Computed values

1. hexagonal NbLuB4 (P6/mmm): r2SCAN lowest principal resistivity ρ_min at 300 K (phonon scattering only) 7.26 micro-ohm cm, electrical resistivity anisotropy ratio (max/min) 1.96, r2SCAN electron-phonon resistivity at 77 K in the Ziman approximation 0.54 micro-ohm cm, temperature coefficient of the phonon-limited resistivity at 300 K in r2SCAN 0.513 % per K, τ_Drude (300 K, r2SCAN) 27.5 fs, ħω_p (r²SCAN) 4.53 eV
2. Be(OH)F (C2): r2SCAN E_form -2.43 eV per atom
3. cubic Sc2CaO4 (Fd-3m): r2SCAN E_form -3.67 eV per atom
4. rhombohedral LiBe2BO3F2 (R32): r²SCAN+rVV10 average volume per atom 14.3 Å³/atom
5. orthorhombic MgB2C2 (Pbcn), temperature: 300: Boltzmann equation in r²SCAN isotropic average of the lattice thermal conductivity tensor at 300 K (Boltzmann transport, r2SCAN meta-GGA) 34.29 W/m-K
6. rhombohedral Al4ScCa (R-3m): r2SCAN average volume per atom 19.5 Å³/atom
7. trigonal As3O3Br3 (P31m): HSE06 calculated VBM–CBM gap 3.67 eV
8. TiTa2S6 (P-31m): r²SCAN+rVV10 E_form -1.31 eV per atom
9. hexagonal BiCl3 (P6_3/m): r²SCAN, averaged at 300 K mean hole effective mass m_h* 1.84 m0
10. tetragonal Ta2LaSrN5 (P4/mmm): PBEsol crystal density 8.56 g/cm³, N(E_F) 0.13 per eV per atom
11. M'-LuTaO4 (P2/c): r2SCAN r2SCAN electronic dielectric constant 4.40 [experiment: electronic permittivity 4.18 (M'-type fergusonite, P2/a, ceramic, 300 K, infrared reflectivity fit)]
12. tetragonal RhCaSi2P (I4mm), element: Rh: r2SCAN mean Rh 3d5/2 core-level shift due to screening 0.53 eV
13. CsCl-type RhSi: PBEsol calculated VBM–CBM gap 0.00 eV
14. tetragonal AlLiSi (P4/nmm): r2SCAN E_form -0.17 eV per atom
15. tetragonal Ti2ZrO6 (I-42d): r2SCAN low-frequency dielectric constant 66.7
16. SrGeO3 (Pm-3m): r2SCAN E_form -2.44 eV per atom